Calculated properties

Crystal & Symmetry & System & Theory & Remark & Result & measured \\
\hline
NaLiCo2O4 & Pmm2 & -2.4% uniaxial strain along [001], other dimensions held & PBEsol & doubtful & density of states within about 0.2 eV of the Fermi level 0.388 states/eV per atom & - \\
ordered Ga$_{0.5}$Al$_{0.5}$P & P$\bar{4}$m2 & (100) plane strained biaxially by -0.8% & PBEsol & - & static permittivity 11.5 & - \\
NiMn$_{2}$Si & I$\bar{4}$m2 & - & PBE & doubtful & density of states within about 0.2 eV of the Fermi level 0.862 states/eV per atom; mean Fermi velocity 1.697 10⁵ m/s; spin polarisation near the Fermi level 3.53 %; largest spin moment on one atom 1.869 μB & - \\
Sc2CS & R3m & - & LDA & - & density 2.967 g/cm³; lattice constant c 19.41 Å & - \\
HfW2TaSi4 & Pm & - & rSCAN & - & density of states within about 0.4 eV of the Fermi level 0.438 states/eV per atom & - \\
cubic perovskite lanthanum titanium trioxide & - & (001) plane strained biaxially by -2.4% & PBEsol & - & density of states within about 0.2 eV of the Fermi level 0.364 states/eV per atom; mean in-plane stress, positive in tension -10.18 GPa & - \\
Pb3CdSeTe3 & Pmmm & -2.4% uniaxial strain along [010] & PBEsol & - & uniaxial stress, positive in tension -3.293 GPa & - \\
SbGaSeTe2 & R3m & - & PBEsol+D3(BJ) & - & density of states within about 0.2 eV of the Fermi level 0.189 states/eV per atom & - \\
SnCu$_{3}$ & P$\bar{6}$m2 & - & PBEsol & - & density 8.527 g/cm³; mean distance to the nearest neighbour 2.544 Å; lattice constant a 2.969 Å; lattice constant c 7.889 Å; mean distance from the Sn site to its 12 nearest neighbours 2.865 Å & SnCu3 (orthorhombic Cu3Ti type, Pmmn): density = 8.9 g/cm³ \\
YAl2 & Fd-3m & at 2 GPa & MACE-MPA-0 (machine-learned potential) & - & volume 19.8 Å³ per atom & - \\
Cd4HgSe5 & P3m1 & - & PBEsol & - & volume 28.4 Å³ per atom & - \\
TaLiS2 & P63/mmc & - & PBE & without LO-TO splitting & top optical phonon 610 cm⁻¹ & - \\
Ti$_{2}$MgS$_{2}$Se$_{2}$ & C2/m & - & SevenNet-0 (machine-learned potential) & - & shear modulus (Hill average) 31.23 GPa; Young's modulus (Hill average) 80.12 GPa & - \\
AlGa$_{2}$InO$_{6}$ & R3 & - & PBE & - & lattice constant a 5.123 Å; lattice constant c 13.77 Å; density 6.004 g/cm³; mean distance to the nearest neighbour 1.951 Å; shortest distance from Al to its first shell of neighbours 1.889 Å; longest distance from Al to its first shell of neighbours 2.012 Å & - \\
beta-gallium(III) oxide & - & uniaxial [010] strain of +3% & PBEsol & - & energy relative to the unstrained cell 7.113 meV/atom; uniaxial stress, positive in tension 7.257 GPa & - \\
SrCaZr2O6 & I-42m & +2% uniaxial strain along [001] & LAK & - & theoretical smallest direct gap 4.444 eV & - \\
TiVC2 & R-3m & -3% biaxial strain in the (11-20) plane, other dimensions held & PBE & doubtful & energy relative to the unstrained cell 39.84 meV/atom & - \\
Sr3Si2Sb4 & C2/c & - & LAK & - & hole mass (harmonic mean over directions) 0.353 m_e & - \\
Ni$_{2}$SrAs$_{2}$ & I4/mmm & (001) plane strained biaxially by +1% & PET-MAD-S 1.6 (machine-learned potential) & - & energy relative to the unstrained cell 1.409 meV/atom; mean in-plane stress, positive in tension 1.232 GPa & - \\
VTaCN & R3m & - & PBE & - & volume 10.1 Å³ per atom & - \\
ordered Hf$_{0.5}$Zr$_{0.5}$O$_{2}$ & P$\bar{4}$2$_{1}$m & - & HSE06+D3(BJ) & - & theoretical band gap 5.48 eV & - \\
L21 InAu$_{2}$Lu & - & - & PBEsol & - & lattice constant a 6.798 Å; density 14.46 g/cm³; mean distance to the nearest neighbour 2.943 Å & a = 6.822 Å (diffraction) \\
hexagonal zinc telluride & P6$_{3}$mc & - & SevenNet-0 (machine-learned potential) & - & volume 29.6 Å³ per atom & volume = 27.59 Å³/atom (diffraction) \\
Ti$_{3}$NbO$_{8}$ & C222 & (001) plane strained biaxially by +1% & PBE & - & theoretical band gap 0.00 eV & - \\
NbTaY$_{2}$O$_{8}$ & C2 & (100) plane strained biaxially by -2.25% & PBEsol & doubtful & mean electron mass 1.50 electron masses & - \\
WReS$_{2}$Se$_{2}$ & P$\bar{6}$m2 & uniaxial [1$\bar{1}$00] strain of -2% & LDA & - & density of states at the Fermi level 0.286 states/eV per atom & - \\
TiMoGe2Si2 & F222 & - & PBEsol & doubtful: it includes the strain energy of another functional's geometry & energy of formation -0.46 eV per atom & - \\
Hf$_{4}$CO$_{3}$ & Pmmm & - & PBE & - & energy of formation -1.91 eV per atom & - \\
B2 AlRu & Pm-3m & - & AM05 & - & volume 13.2 Å³ per atom & volume = 13.39 Å³/atom (diffraction) \\
KHS (potassium hydrogen sulfide) & P2$_{1}$/m & - & SevenNet-0 (machine-learned potential) & - & energy of formation -0.82 eV per atom & KHS (R-3m): formation enthalpy = -63.31 kcal/mol \\
3C-SiC & F-43m & +2.25% biaxial strain in the (110) plane & PBE+D3(BJ) & - & volume 10.7 Å³ per atom & unstrained SiC (F-43m): volume = 10.35 Å³/atom (diffraction) \\
SnC & P63mc & - & rSCAN & - & theoretical smallest direct gap 1.176 eV & - \\